WIr3Co2 in C2/m, -2.25% uniaxial strain along [001], other dimensions held by PBEsol+DMFT -> max. long-lived d moment (PM state) 0.425 μB, largest instantaneous d-shell moment m_inst 1.529 μB, quasi-particle mass in units of the bare band mass 1.419
Nb2CoAl4 in Cm, treated as non-magnetic by AM05 -> N(E) within ~0.4 eV of E_F 0.618 states/eV per atom
Mn3IrN in Pm-3m by DFT-PBEsol (remark: not the ground state; doubtful) -> mean atomic volume 10.3 Å³/atom; vs expt.: volume 11.98 Å³/atom (diffraction)
NaLiZnO2 in P3m1, -1.2% [0001] uniaxial strain by HSEsol -> calculated VBM–CBM gap 3.29 eV
Be5Fe in F-43m, -1.5% [001] uniaxial strain by DFT (r2SCAN) -> N(E) within ~0.2 eV of E_F 0.421 states/eV per atom, electron spin polarization in an energy window around E_F -69.67 %, largest atomic spin magnetic moment 1.885 μB, strain energy 0.161 meV per atom, uniaxial normal stress (compression negative) -3.723 GPa
CrMnPt6 in P4/mmm, -1% isotropic strain within the (110) plane by DFT-PBEsol -> mean atomic volume 14.3 Å³/atom
Fe3In2B2 in Cmmm by DFT (r2SCAN) (remark: doubtful: it includes the strain energy of another functional's geometry) -> formation enthalpy 0.09 eV/atom
Pt3ZrTeSe7 in P3m1, -3% [11-20] uniaxial strain by r²SCAN+D3(BJ) -> mean atomic volume 22.7 Å³/atom
tantalum diselenide (TaSe2) in Fmm2, +1% isotropic strain within the (010) plane by HSE06+D3(BJ) -> N(E) within ~0.2 eV of E_F 0.628 states/eV per atom, Fermi velocity averaged over the Fermi surface 3.446 10⁵ m/s, strain energy 2.974 meV per atom, average in-plane normal stress (+ tensile, − compressive) 2.334 GPa
Fe10Ga5Sn in Immm by DFT-PBEsol -> N(E) within ~0.4 eV of E_F 0.906 states/eV per atom, electron spin polarization in an energy window around E_F -52.26 %, largest atomic spin magnetic moment 2.140 μB
ordered Sn0.2Ge0.8Se0.6Te0.4 in I4mm, +2% isotropic strain within the (110) plane by DFT (r2SCAN) -> strain component in the direction normal to (110) -0.144 %
Nb2Fe3Sn2 in R3m by WC -> electron effective mass m* 0.37 m₀